DFT results

Formula & Symmetry & Functional & Result & measured \\
\hline
EuIrSn2 & Cmcm & r2SCAN meta-GGA & volume 23 Å³ per atom & - \\
lithium bismuth telluride LiBiTe$_2$ & #164 & rev-vdW-DF2 & formation energy -0.5 eV per atom & - \\
Cu2Sb-type MnZnSb & #129 & DFT (PBE) & volume 18 Å³ per atom & - \\
lithium oxide Li$_2$O & #85 & r2SCAN meta-GGA & volume 8 Å³ per atom & Li2O (Fm-3m): volume = 8.22 Å³/atom (diffraction) \\
CaThF6 & P21/m & r2SCAN meta-GGA & volume 13 Å³ per atom & - \\
Nb-Tc compound NbTc$_3$ & #194 & r2SCAN meta-GGA & formation energy 0.1 eV per atom & - \\
Pd$_2$OCl$_2$ & #141 & r2SCAN meta-GGA & formation energy -0.6 eV per atom & - \\
ThSiO4 & I41/a & DFT (PBE) & magnetic moment 0.0 μB per atom & - \\